* GeSiO4 (No. 4), neutral Ge vacancy defect (Vac_Ge), 24 atoms/cell: HSE06@PBE (remark: doubtful) theoretical largest gap near EF 2.461 eV
* GaAl2N3 (Cm), neutral N vacancy (site 4 of 6), 24-atom cell: PBEsol theoretical largest gap near EF 2.442 eV, theoretical HOMO-LUMO gap 0.000 eV [experimental value: GaAl2N3 (alloy, P63mc): band gap 4.87 eV (film, optical transmittance and reflectance)]
* BeMg2S2Se (P3m1): PBEsol+D3(BJ) theoretical largest gap near EF 2.424 eV, theoretical HOMO-LUMO gap 2.424 eV
* TiHfPb2O6 (No. 99), neutral O self-interstitial (O_i), 30 atoms/cell: PBE theoretical largest gap near EF 2.714 eV, theoretical HOMO-LUMO gap 2.714 eV
* Bi2Sb2SeSTe4, neutral Te vacancy (site 4 of 4) in a sheet, 20-atom cell: RPBE+D3 theoretical largest gap near EF 0.328 eV, theoretical HOMO-LUMO gap 0.328 eV
* MoPO5 (No. 85): r2SCAN theoretical largest gap near EF 1.944 eV, theoretical HOMO-LUMO gap 1.042 eV
* ZrHfGe2O8 (No. 82): HSE06@PBE theoretical largest gap near EF 6.247 eV, theoretical HOMO-LUMO gap 6.247 eV
* SnSi2O6 (C2), neutral Sn vacancy, 36-atom cell: PBEsol theoretical largest gap near EF 2.306 eV, theoretical HOMO-LUMO gap 0.285 eV
* Al2Ga3InN6 (No. 8), neutral Ga vacancy defect (Vac_Ga) (site 3 of 3), 36 atoms/cell: PBEsol theoretical largest gap near EF 1.323 eV, theoretical HOMO-LUMO gap 0.000 eV
* Na2HCl (No. 12), O dopant on a Cl site (O_Cl), +0.5% (10-10) biaxial strain ({211} of the parent cubic lattice), 1 out of 9 replaced: PBE theoretical largest gap near EF 3.737 eV, theoretical HOMO-LUMO gap 0.159 eV
* HfSiO4 (F-43m), Ag substituting for Si, 1 in 4: HSE03 theoretical largest gap near EF 2.395 eV, theoretical HOMO-LUMO gap 0.463 eV, cell spin magnetic moment 1 μB, largest on-site spin moment 0.217 μB [experimental value: undoped HfSiO4 (amorphous): band gap 6.0 eV]
* SnCaLa2O6 (No. 148): PBE theoretical largest gap near EF 3.828 eV, theoretical HOMO-LUMO gap 3.828 eV
* PbSn2SeTe2 (No. 156): HSE06 theoretical largest gap near EF 0.313 eV, theoretical HOMO-LUMO gap 0.313 eV
* SnZnO3 (No. 161): PBEsol theoretical largest gap near EF 0.999 eV, theoretical HOMO-LUMO gap 0.999 eV [experimental value: band gap 3.4 eV]
* Zr2HfSiO8 (No. 82), neutral O self-interstitial (O_i), 24 atoms/cell: HSE06@PBE theoretical largest gap near EF 6.103 eV, theoretical HOMO-LUMO gap 6.103 eV
* TiSn3S8 (R-3m), neutral Sn vacancy, 24-atom cell: BLYP theoretical largest gap near EF 0.886 eV, theoretical HOMO-LUMO gap 0.886 eV
* 2H-WS2 (P63/mmc), under +2% of biaxial strain in the (0001) plane: PBE theoretical largest gap near EF 0.830 eV, theoretical HOMO-LUMO gap 0.830 eV [experimental value: unstrained WS2 (P63/mmc): band gap 1.4 eV (indirect, bulk)]
* Mo2W2Se7Te (No. 8): HSE06 theoretical largest gap near EF 1.388 eV, theoretical HOMO-LUMO gap 1.388 eV
* Cd2SeS (P-4m2), neutral S-on-Se antisite, 32-atom cell: HSE06@PBE theoretical largest gap near EF 1.735 eV, theoretical HOMO-LUMO gap 1.735 eV
* AlGa2As3 (No. 156), Ge dopant on an As site (Ge_As) (next to 3 Al and 1 Ga), site fraction 1/12: PBEsol theoretical largest gap near EF 0.483 eV, theoretical HOMO-LUMO gap 0.000 eV
* AlInScN3 (No. 156), neutral N vacancy defect (Vac_N) (next to 3 Al and 3 In), 24 atoms/cell: PBE theoretical largest gap near EF 1.034 eV, theoretical HOMO-LUMO gap 0.000 eV
* Ge3Si3N8 (No. 146), C dopant on a N site (C_N) (next to 3 Ge), site fraction 1/16: PBE0@PBE (remark: doubtful) theoretical largest gap near EF 3.075 eV
* AlInLi2S4 (No. 82): HSE06 theoretical largest gap near EF 3.950 eV, theoretical HOMO-LUMO gap 3.950 eV
* Al2Ga3ScN6 (No. 156): r2SCAN theoretical largest gap near EF 2.911 eV, theoretical HOMO-LUMO gap 2.911 eV